Computed values

## Cs2CdCl2Br2 (I4/mmm)
DFT-PBEsol results
calculated energy gap: 2.83 eV

## Y6Al2O (Fm-3m)
DFT-PBEsol results
remark: doubtful: the average over energy may be far from the value at the Fermi level itself, and can even change the other way
electronic density of states near the Fermi level (within about 0.2 eV): 0.768 states/eV per atom

## InPt₂Fe (P4/mmm)
DFT-HSE06 results
remark: not the ground state
formation energy per atom: -0.52 eV atom⁻¹

## ordered BeSnP₀.₅As₁.₅ (C2)
DFT (LDA) results
average electron effective mass: 0.30 m0

## 1T-TaTe₂ (P3̄m1)
DFT (LDA) results
electronic density of states near the Fermi level (within about 0.2 eV): 0.596 states/eV per atom
avg. Fermi velocity vF: 5.274 10⁵ m/s

## PbHg7SSe7 (P3m1)
GAM results
formation energy per atom: -0.07 eV atom⁻¹

## RhCoAs₂ (Pmn2₁)
PET-OMat-S (machine-learned potential) results
vt (polycrystal): 2.623 km s⁻¹
elastic Debye temperature θD: 356.2 K

## W₂TiC₂ (Immm)
DFT-HSE06 results
min. optical phonon freq. at Γ (imag. as negative): 164.0 cm-1

## La₄Ba₃O₉ (R3)
BEEF-vdW results
average electron effective mass: 0.66 m0

## HfGe (Cmcm)
vdW-DF-cx results
electronic density of states near the Fermi level (within about 0.2 eV): 0.333 states/eV per atom

## NbO (Pm3̄m)
r2SCAN+D3(BJ) results
electronic density of states near the Fermi level (within about 0.2 eV): 0.329 states/eV per atom

## CdPb₃Se₂Te₂ (R3m)
DFT-HSE06 results
volume: 39.5 Å³/atom

## NbMo2CrO6 (R3), on the lattice of VMo2CrO6
DFT-PBEsol results
remark: doubtful
min. optical phonon freq. at Γ (imag. as negative): 216.8 cm-1

## GaAg₂Y₂ (Cmmm)
DFT-HSE06 results
calculated energy gap: 0.00 eV

## Al₄Ru (P6̄m2)
DFT-PBEsol results
ρab (phonon-limited, 300 K): 7.685 uOhm cm
c-axis resistivity due to electron-phonon scattering at 300 K: 8.464 uOhm cm
e-ph coupling constant: 0.413
electron mean free path at 300 K: 12.46 nm

## ordered Ga₀.₄Al₀.₆P₀.₈As₀.₂ (Imm2)
DFT-PBEsol results
volume: 20.8 Å³/atom

## ZnLa3O (Pm-3m)
SevenNet-l3i5 (machine-learned potential) results
min. optical phonon freq. at Γ (imag. as negative): 38.01 cm-1

## ZnHgBeS₃ (Imm2)
DFT-HSE06 results
length of lattice vector a: 3.750 angstrom
lattice parameter b: 3.759 angstrom
c: 16.72 angstrom
calculated density: 5.231 g/cm³
mean NN distance: 2.283 angstrom

## CuBiO₄ (Cmmm), -0.5% (001) biaxial strain
DFT-PBEsol results
remark: without LO-TO splitting
highest Γ-point phonon frequency: 598 cm-1

## Ga₂IrSc (Cmcm), under 3 GPa
DFT (LDA) results
electronic density of states near the Fermi level (within about 0.2 eV): 0.602 states/eV per atom

## AcBr₂I (Cmcm), under uniaxial strain of +3% in the [010] direction, other dimensions fixed
DFT-r2SCAN results
min. optical phonon freq. at Γ (imag. as negative): 39.21 cm-1
average high-frequency dielectric constant: 4.157
mean long-wavelength refractive index: 2.039

## Ca₄AsSe₂Cl (I4/mmm)
DFT-PBEsol results
volume: 25.3 Å³/atom

## Sc₄SiSe₃ (I4/mmm), uniaxial [100] strain of +1%
DFT-r2SCAN results
volume: 20.6 Å³/atom

## Ga (Cmcm), under 6 GPa
DFT-PBEsol results
remark: doubtful
lattice parameter b: 7.879 angstrom
expt.: Ga (Cmcm): a = 2.9, b = 8.13, c = 3.17 Å (257 K, diffraction, on the paper's own axes)

## Mn2Ge (P63/mmc), +1% biaxial strain in the (0001) plane
DFT-r2SCAN results
electronic density of states near the Fermi level (within about 0.2 eV): 0.552 states/eV per atom
spin polarization near the Fermi level: -31.46 %
maximum atom-resolved spin moment: 3.507 μB
elastic strain energy: 2.220 meV per atom
average in-plane stress (tensile positive): 2.555 GPa

## Sn₂NiAuPd (P3m1), +0.5% (101̄0) biaxial strain
DFT-HSE06 results
min. optical phonon freq. at Γ (imag. as negative): 59.26 cm-1

## Al₃NP₂ (P3m1), -3% (0001) biaxial strain
DFT-PBEsol results
volume: 16.1 Å³/atom

## BiIr₄Sb₃P₄ (P1)
DFT-r2SCAN results
formation energy per atom: -0.58 eV atom⁻¹

## InMgSrLa (F4̄3m)
DFT-HSE06 results
calculated energy gap: 0.00 eV

## ordered Mg₀.₂₅Cd₀.₇₅ (I4/mmm)
DFT (LDA) results
remark: doubtful
avg. Fermi velocity vF: 11.78 10⁵ m/s

## GaKS₂ (I4/mcm)
PET-MAD-S 1.6 (machine-learned potential) results
min. optical phonon freq. at Γ (imag. as negative): 88.66 cm-1

## CdB2PbO6 (R-3)
r2SCAN+rVV10 results
directional harmonic mean hole mass ⟨1/mh*⟩⁻¹: 1.472 m0